According to r2SCAN, SnGaV$_4$N$_2$ [P$\bar{6}$m2, hexagonal] has a maximum integrated spin magnetization within an atomic sphere of 1.09 μ_B and an energy of the most stable non-altermagnetic spin configuration with respect to the most stable altermagnetic one of -26 meV per magnetic atom. According to r2SCAN, In$_6$Ti$_5$ [Immm, orthorhombic] has a maximum integrated spin magnetization within an atomic sphere of 1.07 μ_B. At the r2SCAN level, TaPuN$_3$ [Pnma, orthorhombic] shows a maximum integrated spin magnetization within an atomic sphere of 3.60 μ_B and an energy of the most stable non-altermagnetic spin configuration with respect to the most stable altermagnetic one of -4.3 meV per magnetic atom. At the r2SCAN level, BaCuIrO6 [C2] shows a maximum integrated spin magnetization within an atomic sphere of 0.56 μ_B. At the r2SCAN level, 6H-perovskite Ru$_2$InBa$_3$O$_9$ shows a maximum integrated spin magnetization within an atomic sphere of 1.37 μ_B and an energy of the most stable non-altermagnetic spin configuration with respect to the most stable altermagnetic one of -135 meV per magnetic atom. According to r2SCAN, ScFe2B6 [Immm] has a maximum integrated spin magnetization within an atomic sphere of 1.33 μ_B. According to r2SCAN, Co$_4$Mg$_9$Y$_{11}$ [Cmmm, orthorhombic] has a maximum integrated spin magnetization within an atomic sphere of 1.51 μ_B and an energy of the most stable non-altermagnetic spin configuration with respect to the most stable altermagnetic one of -117 meV per magnetic atom. At the r2SCAN+U level, PtFe$_2$Ba$_3$O$_9$ [P$\bar{3}$m1, trigonal] shows a maximum integrated spin magnetization within an atomic sphere of 3.82 μ_B. At the r2SCAN+U level, NaV2O5 [Pmmn] shows a maximum integrated spin magnetization within an atomic sphere of 0.39 μ_B and an energy of the most stable non-altermagnetic spin configuration with respect to the most stable altermagnetic one of -122 meV per magnetic atom. At the r2SCAN+rVV10 level, Ce$_2$LaRb$_3$Te$_6$ [C2/m, monoclinic] shows a maximum integrated spin magnetization within an atomic sphere of 1.05 μ_B. At the r2SCAN level, Ir$_3$Fe$_2$Cr [Cmmm, orthorhombic] shows a maximum integrated spin magnetization within an atomic sphere of 3.17 μ_B. According to r2SCAN, Hf2NiPt9 [P4/mmm] has a maximum integrated spin magnetization within an atomic sphere of 1.34 μ_B. At the r2SCAN+rVV10 level, Gd$_4$GeI$_6$ [C2/c, monoclinic] shows a maximum integrated spin magnetization within an atomic sphere of 7.15 μ_B, a mean spin splitting ⟨ΔE$_s$⟩ of the filled bands (topmost 1 eV) of 0.003 eV, a splitting between spin-up and spin-down bands averaged over the bottom 1 eV of empty states of 0.003 eV and an energy of the most stable non-altermagnetic spin configuration with respect to the most stable altermagnetic one of 1.4 meV per magnetic atom. At the r2SCAN level, AuPdRhV [P4mm, tetragonal] shows a maximum integrated spin magnetization within an atomic sphere of 1.07 μ_B. At the r2SCAN level, AlMn$_8$W$_3$ [P3m1, trigonal] shows a maximum integrated spin magnetization within an atomic sphere of 2.62 μ_B. At the r2SCAN level, ordered Ba$_{1.5}$Sr$_{0.5}$In [Pmc2$_1$, orthorhombic] shows a maximum integrated spin magnetization within an atomic sphere of 0.17 μ_B. According to r2SCAN, Ir$_5$Ni [Cm, monoclinic] has a maximum integrated spin magnetization within an atomic sphere of 0.76 μ_B. At the r2SCAN level, VCo5Ga4 [P4/mmm] shows a maximum integrated spin magnetization within an atomic sphere of 1.32 μ_B. According to r2SCAN, Ti$_4$Mg [Immm, orthorhombic] has a maximum integrated spin magnetization within an atomic sphere of 1.07 μ_B. According to r2SCAN, MnMoP [P$\bar{6}$2m, hexagonal] has a maximum integrated spin magnetization within an atomic sphere of 2.53 μ_B. At the r2SCAN level, Na3Pb2NpS6 [C2/m] shows a maximum integrated spin magnetization within an atomic sphere of 2.42 μ_B. As measured, AuMnSb (F-43m) has an ordered moment of 4.2 μB (for Mn). According to r2SCAN, C1b AuMnSb has a maximum integrated spin magnetization within an atomic sphere of 4.35 μ_B. At the r2SCAN level, IrFe$_2$Ta [P4/mmm, tetragonal] shows a maximum integrated spin magnetization within an atomic sphere of 2.36 μ_B, a mean spin splitting ⟨ΔE$_s$⟩ of the filled bands (topmost 1 eV) of 0.340 eV, a splitting between spin-up and spin-down bands averaged over the bottom 1 eV of empty states of 0.33 eV, a highest degree of spin polarisation of an electric current of 7 % and an energy of the most stable non-altermagnetic spin configuration with respect to the most stable altermagnetic one of 17 meV per magnetic atom. At the r2SCAN level, GaMn$_2$CrC [P4/mmm, tetragonal] shows a maximum integrated spin magnetization within an atomic sphere of 2.95 μ_B and an energy of the most stable non-altermagnetic spin configuration with respect to the most stable altermagnetic one of -171 meV per magnetic atom. According to r2SCAN, GaRh$_6$Mn [P4/mmm, tetragonal] has a maximum integrated spin magnetization within an atomic sphere of 3.61 μ_B. According to r2SCAN, OsCeSi [P4/nmm, tetragonal] has a maximum integrated spin magnetization within an atomic sphere of 0.81 μ_B. According to r2SCAN, dicobalt nitride [Pnnm, orthorhombic] has a maximum integrated spin magnetization within an atomic sphere of 1.10 μ_B and an energy of the most stable non-altermagnetic spin configuration with respect to the most stable altermagnetic one of -43 meV per magnetic atom. According to r2SCAN+U, WP4O12 [C2/m] has a maximum integrated spin magnetization within an atomic sphere of 0.94 μ_B and an energy of the most stable non-altermagnetic spin configuration with respect to the most stable altermagnetic one of -1.2 meV per magnetic atom. According to r2SCAN, tetragonal U₂FeAl₂₀ intermetallic [I4̄2m] has a maximum integrated spin magnetization within an atomic sphere of 2.09 μ_B, a mean spin splitting ⟨ΔE$_s$⟩ of the filled bands (topmost 1 eV) of 0.038 eV, a splitting between spin-up and spin-down bands averaged over the bottom 1 eV of empty states of 0.037 eV, a highest degree of spin polarisation of an electric current of 7 % and an energy of the most stable non-altermagnetic spin configuration with respect to the most stable altermagnetic one of 5.8 meV per magnetic atom. At the r2SCAN+U level, Mn6O5F7 [Amm2] shows a maximum integrated spin magnetization within an atomic sphere of 3.60 μ_B. According to r2SCAN, Ti4VGa5 [P4/mmm] has a maximum integrated spin magnetization within an atomic sphere of 1.62 μ_B. At the r2SCAN+U level, NiTlCl$_3$ [P6$_3$/mmc, hexagonal] shows a maximum integrated spin magnetization within an atomic sphere of 1.66 μ_B and an energy of the most stable non-altermagnetic spin configuration with respect to the most stable altermagnetic one of -1.0 meV per magnetic atom.